Within SCAN, B8 aluminum arsenide (ε_[0001] = +2%, uniaxial) is found to have an atomic volume of 18.2 A^3/atom. Experiment gives unstrained AlAs (F-43m) a volume of 22.67 Å³/atom (diffraction).
NaLaOSe (space group P4/nmm) was studied in PBEsol, where its elastic stiffness coefficient c33 equals 86.39 GPa, its elastic stiffness coefficient c44 equals 25.89 GPa, its νH equals 0.271, its polycrystalline longitudinal elastic wave velocity vl equals 4.435 km s⁻¹, its transverse acoustic velocity vT in polycrystalline form equals 2.485 km s⁻¹ and its ΘD (elastic) equals 300.0 K.
Within r2SCAN, InSc2Sb (space group R-3m) is found to have a crystal density of 5.284 g/cm3, an average nearest-neighbor distance of 2.923 Å, a lattice constant a of 3.915 Å, a c of 23.18 Å and a mean In-site bond distance (CN = 6) of 3.083 Å.
B1 magnesium selenide (ε_[111] = -3%, uniaxial) was studied in r2SCAN, where its direction-averaged optical dielectric constant equals 5.767, its static refractive index n(0) averaged over directions equals 2.401 and its birefringence Δn (ne − no) equals -0.013. Experimentally, unstrained MgSe (rock salt, Fm-3m) has a refractive index of 2.44 (at 589 nm). Experimentally, unstrained MgSe (rock-salt, Fm-3m) has an electronic permittivity of 5.95.
Y2C3N6 (space group C2/m) was studied in PET-MAD-S 1.6 (machine-learned potential), where its wavenumber of the lowest-lying optical phonon at the Brillouin zone centre (negative if imaginary) equals 104.8 cm^-1, its mean phonon thermal conductivity κph at a temperature of 300 K equals 5.937 W m-1 K-1 and its average lattice thermal conductivity of the isotopically pure crystal at 300 K equals 5.939 W m-1 K-1.
PdBaSiGe2 (space group I4mm) (biaxially strained by +1% in the (100) plane) was studied in PBEsol (remark: without LO-TO splitting), where its highest phonon wavenumber at q = 0 (without LO–TO splitting) equals 277 cm^-1.
Within PBEsol, HfNbN2 (space group P-6m2) (3 + 3 superlattice) is found to have a heat of formation of -1.55 eV/atom.
Within r²SCAN+rVV10, CdGe2As2 (space group R-3m) is found to have an average DOS within approximately ±0.2 eV of the Fermi level of 0.235 states/eV per atom.
Within N12, Al2Ga2Cd3ZnCa2 (space group C2) (shear strain of +1.5% between the [001] and [010] directions) is found to have an average DOS within approximately ±0.2 eV of the Fermi level of 0.316 states/eV per atom, a strain-induced change in total energy of 0.498 meV per atom and a shear stress σs of 0.517 GPa.
InCu3 (space group Pm-3m) was studied in r2SCAN, where its wavenumber of the lowest-lying optical phonon at the Brillouin zone centre (negative if imaginary) equals 111.7 cm^-1, its electron-phonon coupling constant λ equals 0.337 and its average distance an electron travels between collisions at 300 K equals 15.40 nm.
Within PBEsol, Mo3B2 (space group P4/mbm) is found to have a ρ(300 K) of 20.3 μΩ·cm.
Mg6CdO7 (space group R-3m) was studied in PBEsol, where its G_VRH equals 104.9 GPa, its Hill-averaged Young's modulus equals 257.4 GPa, its elastic stiffness coefficient c11 equals 304.5 GPa, its elastic stiffness coefficient c12 equals 84.22 GPa and its elastic stiffness coefficient c13 equals 76.36 GPa.
Ga2InPAs2 (space group Cm) was studied in PBEsol, where its wavenumber of the lowest-lying optical phonon at the Brillouin zone centre (negative if imaginary) equals 60.23 cm^-1, its mean phonon thermal conductivity κph at a temperature of 300 K equals 18.58 W m-1 K-1 and its average lattice thermal conductivity of the isotopically pure crystal at 300 K equals 18.72 W m-1 K-1.
Within rigid-ion Morse (force field), GeSi3O8 (space group C2/m) is found to have an atomic volume of 8.6 A^3/atom.
ScNaS2 (space group P-3m1) was studied in PBEsol, where its static k value equals 15.9.
LaBa (space group P-3m1) was studied in r2SCAN, where its heat of formation equals 0.12 eV/atom.